First-principles data

In2GaAs3 [I-4m2] / PET-OMat-S (machine-learned potential) / lowest optical phonon at the zone centre (negative if imaginary): 50.40 cm⁻¹
Pb3HgSe4 [Pm] / PET-OMat-S+D3(BJ) (machine-learned potential) (remark: without LO-TO splitting) / highest zone-center phonon frequency: 160 cm⁻¹
wurtzite InP, pressurized to 0.5 GPa / HSE06@PBE / computed band gap: 1.19 eV [experiment: InP (P63mc): band gap 1.42 eV (nanostructure, 300 K, photoluminescence)]
SnSi2Ge3 [Imm2], uniaxial strain ∥ [010]: -3% / MACE-MPA-0 (machine-learned potential) / volume: 23.6 Å³ per atom
Au3Ga3Bi2 [Pmm2] / PET-OMAD-S (machine-learned potential) / lowest optical phonon at the zone centre (negative if imaginary): 22.67 cm⁻¹
Hf2TaNbC4 [C2/m] / r2SCAN / shortest distance from Ta to its first shell of neighbours: 2.243 Å / longest distance from Ta to its first shell of neighbours: 2.245 Å
Ni [Fm-3m] / PBE / volume: 10.9 Å³ per atom [experiment: volume 10.94 Å³/atom (293 K, diffraction)]
MnI2, sheet / r2SCAN / electron affinity: 3.82 eV
Ni4Zn [R-3m], uniaxial strain ∥ [0001]: -2.4% / PBE / volume: 11.2 Å³ per atom
Cs2NaBiF6 [P4/mmm] / PBE+D4 / volume: 21.2 Å³ per atom [experiment: Cs2NaBiF6 (Fm-3m): volume 19.40 Å³/atom (diffraction)]
Sc2InGaO6 [P-6m2] / PBEsol / volume: 11.9 Å³ per atom
alpha-BeO, uniaxial strain ∥ [11-20]: +3%, transverse dimensions constant / GW (G0W0@PBE) / computed band gap: 9.97 eV [experiment: unstrained BeO (wurtzite, P63mc): band gap 10.6 eV]
In5AlP2As4 [Pm] / r2SCAN / mean electron effective mass: 0.04 electron masses
Al2Se3 [Cc] / PBEsol / volume: 24.5 Å³ per atom [experiment: volume 24.63 Å³/atom (diffraction)]
cubic perovskite BaTiO3, uniaxial strain ∥ [001]: -1% / LDA (remark: doubtful: the differences between the cells may be largely numerical noise or rounding) / mean electron effective mass: 0.54 electron masses [experiment: unstrained BaTiO3 (P4mm): electron mass 6.5 m_e]
NiPS3, 2D slab, biaxially strained in plane by +1.5% / LDA (remark: doubtful; without LO-TO splitting) / highest zone-center phonon frequency: 519 cm⁻¹